First-principles data

| Formula | Symmetry | Case | Theory | Remark | net magnetic moment μ [μB per atom] | observed |
|---|---|---|---|---|---|---|
| tetragonal cobalt difluoride | P4₂/mnm | biaxially strained by -1.2% in the (001) plane | PBEsol+U | - | 0.00 | - |
| RuRhCo2 | P3m1 | -1.5% biaxial strain in the (0001) plane | DFT (LDA) | - | 0.66 | - |
| orthorhombic NiPdPtFe₃ | Amm2 | uniaxial [100] strain of +1.6%, laterally clamped | DFT-PBE | - | 1.67 | - |
| hexagonal Sn₃CrLa₅ | P6₃/mcm | - | DFT-PBE | - | 0.00 | - |
| hexagonal manganese bismuthide | P6₃/mmc | biaxially strained by -0.75% in the (112̄0) plane | revTPSS | - | 1.68 | MnBi (P63/mmc): net moment 2.05 μB/atom (at 5 K, by magnetometry, on a single crystal) |
| orthorhombic NiMnPb₂O₅ | Ima2 | - | PBE+U | - | 0.56 | - |
| tetragonal Ni₂PtFe | P4mm | - | rSCAN | - | 1.19 | - |
| tetragonal manganese(IV) oxide | P4₂nm | at 4 GPa | DFT (LDA) | - | 0.00 | - |
| tetragonal Pt₃Fe | P4/mmm | at 1.5 GPa | DFT-r2SCAN | - | 0.00 | Pt3Fe (disordered fcc, Fm-3m) at ambient pressure: saturation moment per atom 1 μB (disordered by cold working, low temperature) |
| tetragonal AlCuRbN₂ | P4̄m2 | - | DFT-PBEsol | - | 0.12 | - |
| hexagonal ReTiS₂Te₂ | P6̄m2 | - | PBE+D3(BJ) | - | 0.10 | - |
| hexagonal trivanadium silicide | P6₃/mmc | - | DFT-PBEsol | - | 0.09 | - |
| orthorhombic In₂AuCo | Cmmm | biaxially strained by +3% in the (100) plane | r2SCAN+rVV10 | - | 0.40 | - |
| Ti2Ta2Ru5Ni | P4mm | - | DFT (LDA) | - | 0.00 | - |
| LiMnO2 | P2/c | - | TPSS | - | 0.00 | - |
| rhombohedral NiFe₃Li₄O₈ | R3̄m | biaxially strained by -3.6% in the (0001) plane | DFT-PBEsol | doubtful | 0.31 | - |
| PrCrSe3 | Pm-3m | - | DFT-PBEsol | - | 0.00 | - |
| CdI2-type iron diiodide | - | - | rev-vdW-DF2 | - | 1.33 | - |
| trigonal ReW₂NbSe₈ | P3m1 | - | DFT (LDA) | - | 0.02 | - |
| trigonal Mn₂TiAg₆F₁₈ | P3̄m1 | - | DFT-r2SCAN | - | 0.22 | - |
| rhombohedral CrNaK₃Cl₆ | R3̄m | at 2 GPa | DFT-HSE06 | - | 0.36 | - |
| PtMn3O7 | P21/m | - | DFT-r2SCAN | - | 0.85 | - |
| monoclinic Cr₄Li₂O₇ | C2/c | - | DFT-r2SCAN | - | 0.00 | - |
| trigonal FeSc₅N₆ | P3̄m1 | - | DFT (LDA) | - | 0.08 | - |
| trigonal CoWTa | P3m1 | - | DFT-PBE | - | 0.28 | - |
| Ca3FeF8 | Cmcm | - | PBE+U | - | 0.33 | - |
| CoCu | P-6m2 | - | DFT-r2SCAN | - | 0.89 | - |
| perovskite yttrium orthochromite | - | +2.4% shear, axes [100] and [001] | DFT-PBE | not the ground state | 0.60 | - |
| Co5Ge2Si3 | P4/mmm | +2.25% biaxial strain in the (001) plane | DFT-PBEsol | - | 0.20 | - |
| rhombohedral Ni₃CdCs₄F₁₂ | R3̄m | biaxially strained by +1.2% in the (0001) plane | DFT-PBEsol | - | 0.30 | - |
| monoclinic Cu₃Ni₂Co | Cm | - | vdW-DF-C09 | - | 0.39 | - |
| gamma′-Fe₄C | - | uniaxial [110] strain of +2.4%, laterally clamped | DFT-PBE | - | 1.65 | - |